CoTi2O4 in Fd-3m; LDA; DOS near EF (about ±0.4 eV) 0.869 states/eV per atom; spin polarisation near the Fermi level -57.65 %; maximum spin magnetic moment on a single atom 1.961 μB
3R-WS2 in R3m, at 0.5 GPa; PBE+D3(BJ) (remark: without LO-TO splitting); highest Γ-point phonon frequency 434 cm⁻¹; vs lab value: WS2 (P63/mmc) at ambient pressure: highest zone-centre phonon = 438.3 cm⁻¹ (powder, 300 K, infrared reflectance)
Fe2CoPtNi4 in Pmmm, no. 47, shear strain of +2.25% between the [100] and [010] directions; PBEsol; mean nearest-neighbour distance 2.458 Å; shortest Pt–neighbor distance in the first coordination shell 2.501 Å; longest Pt bond length in the first coordination shell 2.583 Å
InGaNAs in R3m, no. 160, uniaxial strain ∥ [0001]: -1%; PW91; theoretical bandgap energy 0.00 eV
GaAlO3 in R3c, no. 161; PET-OMat-S (machine-learned potential); V/N 9.4 Å^3/atom
HfZrO4 in P-4m2, +3% biaxial strain in the (001) plane; PBE; minimum optical phonon frequency ω_min at the Γ point (imaginary modes negative) -78.13 cm⁻¹; ε∞ (isotropic average) 5.324
TiSnS4 in P2/m; PBE+D3(BJ); mass density 3.981 g cm⁻³; mean nearest-neighbour distance 2.467 Å; unit-cell edge length a 5.588 Å; lattice parameter b 3.524 Å; c-axis lattice parameter 6.246 Å; conventional-cell β 91.21 °
rock-salt NbC in Fm-3m, no. 225, fixed NbN cell; PBEsol; DOS near EF (about ±0.2 eV) 0.342 states/eV per atom; avg. Fermi velocity vF 8.493 10⁵ m/s